Simulation summary

compound & space group & case & observed & method & remark & result \\
\hline
tetragonal RbLiZnSe$_{2}$ & I$\bar{4}$m2, No. 119 & - & - & DFT (PBEsol) & - & mean electron mass 0.18 electron masses \\
K5AuI3Br & Cm & - & - & r2SCAN meta-GGA & - & theoretical band gap 3.8 eV \\
monoclinic V$_{10}$InGa & C2/m, No. 12 & biaxial ε$_{∥}$ = -1%, (100) plane & - & r2SCAN meta-GGA & - & lowest optical phonon at the zone centre (negative if imaginary) 87.20 cm⁻¹ \\
monoclinic Mo$_{2}$TiTe$_{6}$ & C2/m, No. 12 & - & - & r2SCAN+rVV10 & - & density 7.006 g/cm³; mean distance to the nearest neighbour 2.713 Å; lattice constant a 15.10 Å; lattice constant b 3.596 Å; lattice constant c 9.497 Å; β of the conventional cell 112.4 ° \\
rhombohedral NaNO$_{3}$ & R32, No. 155 & - & NaNO3 (R-3c): formation enthalpy -468 kJ/mol (298 K) & HSE06 hybrid DFT & - & energy of formation -0.9 eV per atom \\
hexagonal TiCuZn & P6$_{3}$/mmc, No. 194 & - & - & r2SCAN meta-GGA & - & volume 14 Å³ per atom \\
rhombohedral MgZn$_{2}$In$_{2}$O$_{6}$ & R3m, No. 160 & biaxial ε$_{∥}$ = -2%, (11$\bar{2}$0) plane & - & DFT (PBEsol) & doubtful & mean electronic relative permittivity 4.679; long-wavelength refractive index (mean over directions) 2.163 \\
orthorhombic BiSbIn$_{2}$O$_{6}$ & Pmn2$_{1}$, No. 31 & +1% uniaxial deformation along [001] & - & r2SCAN meta-GGA & - & energy relative to the unstrained cell 0.576 meV/atom; uniaxial stress, positive in tension 1.376 GPa \\
orthorhombic Li$_{2}$AgPSe$_{2}$S$_{2}$ & Fmm2, No. 42 & - & - & r2SCAN meta-GGA & - & volume 22 Å³ per atom \\
orthorhombic ZnMg$_{3}$SeTe$_{3}$ & Pmm2, No. 25 & - & - & AM05 & - & hole mass (harmonic mean over directions) 0.698 m_e \\
Mg2GeO4 & Fddd & - & Mg2GeO4 (Fd-3m): volume 10.01 Å³/atom (diffraction) & r2SCAN+D3(BJ) & - & volume 11 Å³ per atom \\
trigonal CaMn$_{2}$As$_{2}$ & P$\bar{3}$m1, No. 164 & biaxial ε$_{∥}$ = +1%, (0001) plane & - & SevenNet-l3i5 (machine-learned potential) & not the ground state & volume 20 Å³ per atom \\
cubic NaNbF$_{6}$ & Fm$\bar{3}$m, No. 225 & - & - & r2SCAN meta-GGA & - & volume 18 Å³ per atom \\
rhombohedral NaGeCl$_{3}$ & R3c, No. 161 & biaxial ε$_{∥}$ = +2.25%, (0001) plane & - & r2SCAN meta-GGA & without LO-TO splitting & top optical phonon 310 cm⁻¹ \\
InGaSe2 & P-1 & - & - & DFT (PBEsol) & - & bulk modulus 22 GPa \\
orthorhombic BeZn$_{3}$Se$_{2}$Te$_{2}$ & Pmm2, No. 25 & at 3 GPa & - & DFT (PBEsol) & without LO-TO splitting & top optical phonon 498 cm⁻¹ \\